Computed values

Q: What does GW (G₀W₀@r²SCAN) give for a (001) slab of CoAsTe (space group P2₁3) (film thickness 8.9 Å) (remark: doubtful)?
A: The calculated VBM–CBM gap is 0.78 eV.

Task: estimate the PET-OMat-S (machine-learned potential) result for Zr₂ZnN (space group R-3m).
Answer: ΔHf -1.03 eV/atom

Task: estimate the r²SCAN+D3(BJ) result for Bi substituting for Os in OsCl4 (space group Cmmm) (1 in 6).
Answer: lattice constant a 8.198 angstrom, b-axis lattice constant 8.290 angstrom, c-axis lattice parameter 3.664 angstrom, avg. dopant–NN distance (6 neighbors) 2.672 angstrom and volume change per atom 5.158 %

Q: What does DFT-HSE06 give for a neutral P monovacancy (site 2 of 2) in B₄P₂AsSb (space group R3m) (72 atoms per supercell) (remark: doubtful)?
A: The net spin magnetization integrated over the cell is 0.500 μ_B and the largest local spin magnetic moment μ_spin is 0.138 μ_B.

Task: estimate the DFT-r2SCAN result for a (11-20) slab of ScTaN₂ (space group P6₃/mmc) (film thickness 7.6 Å).
Answer: mean NN distance 2.096 angstrom, height difference between the highest and lowest nuclei in the film 6.247 angstrom and minimum nearest-neighbour distance 1.959 angstrom

In experiments on BaFe2As2 (I4/mmm), a = 3.957, c = 12.969 Å (tetragonal ThCr2Si2-type, 175 K, neutron powder diffraction).
Q: What does DFT-r2SCAN give for tetragonal Ba122?
A: The lattice constant a is 3.924 angstrom and the c-axis lattice parameter is 12.66 angstrom.

Q: What does SCAN+rVV10 give for Pt substituting for Rh in RhCoNiAl3 (space group P4mm) (1 in 4) (remark: doubtful)?
A: The net spin magnetization integrated over the cell is 3.572 μ_B.

Q: What does DFT (LDA) give for the (11-20) surface of Al4NP3 (space group R3m) (9.2 Å film)?
A: The valence band maximum below the vacuum level is 5.67 eV.

Q: What does MACE-MPA-0 (machine-learned potential) give for NbCo (space group P2/m)?
A: The volume is 14.3 Å3/atom.

Q: What does DFT-r2SCAN give for a neutral H interstitial in ScPbIO₆ (space group P312) (27-atom supercell, referenced to the pure elements) (remark: doubtful)?
A: The formation energy E_f is -0.15 eV.

Q: What does r²SCAN+rVV10 give for La6Mn2InGaS14 (space group P3) (remark: not the ground state)?
A: The ΔHf is -2.03 eV/atom.

Task: estimate the AM05 result for the (110) surface of MnPd2In (space group Fm-3m) (8.9 Å film).
Answer: magnetic moment 1.11 μ_B/atom

Task: estimate the SOGGA result for the (11-20) surface of In2Ga3AsSb4 (space group R3m) (6.6 Å film).
Answer: valence band maximum below the vacuum level 4.66 eV

Q: What does PBEsol+DMFT give for ScTi2Co3 (space group P4/mmm)?
A: The calculated VBM–CBM gap is 0.00 eV.

Task: estimate the HISS result for a (010) slab of SrSbS₂I (space group P2₁/m) (film thickness 10.5 Å) (remark: doubtful: it includes the strain energy of another functional's geometry).
Answer: surface energy 0.16 J m-2

Task: estimate the DFT-PBEsol result for a P dopant on a Te site (next to 3 Ag and 3 Sb) in Ag₄GeSb₃Te₈ (space group R-3m) (1 of 16 replaced).
Answer: substitution energy E_sub 0.58 eV

Q: What does r²SCAN+D3(BJ) give for a 2D form of NbWS₃Se (space group P2₁/m) (number of layers: 1) (remark: doubtful)?
A: The WF is 6.01 eV.

Task: estimate the SevenNet-0 (machine-learned potential) result for a (001) slab of Pd₈Cu₂In (space group C2/m) (film thickness 11.8 Å).
Answer: surface energy 1.59 J m-2

Q: What does DFT-PBEsol give for neutral antisite Ga on the Pt sublattice in Rh₆PtGa (space group C2/m) (32 atoms per supercell)?
A: The DOS within ~0.4 eV of EF is 1.144 states/eV per atom.

Q: What does r²SCAN+D3(BJ) give for a neutral N monovacancy (next to 3 Al and 3 Sc) in Sc₃InAl₂N₆ (space group C2/m) (36-atom supercell, referenced to the pure elements)?
A: The formation energy E_f is 4.67 eV.

Q: What does Hartree-Fock give for a neutral Se monovacancy in Rb₂FeSe₂O₆ (space group R-3m) (44 atoms per supercell) (remark: doubtful)?
A: The calculated largest spacing between adjacent energy levels near the Fermi level is 10.90 eV.

Q: What does PBEsol+U give for a neutral Zn self-interstitial in zinc metavanadate (space group Amm2) (36 atoms per supercell) (remark: doubtful)?
A: The net spin magnetization integrated over the cell is 2 μ_B.

Q: What does DFT-r2SCAN give for a (100) slab of ScNiP (space group Pnma) (film thickness 6.3 Å)?
A: The mean NN distance is 2.323 angstrom, the height difference between the highest and lowest nuclei in the film is 5.697 angstrom and the minimum nearest-neighbour distance is 2.175 angstrom.

Q: What does DFT-r2SCAN give for a (100) slab of Zr₂Co₂Sn (space group P4/mbm) (film thickness 14.2 Å)?
A: The mean NN distance is 2.611 angstrom, the height difference between the highest and lowest nuclei in the film is 12.76 angstrom and the minimum nearest-neighbour distance is 2.480 angstrom.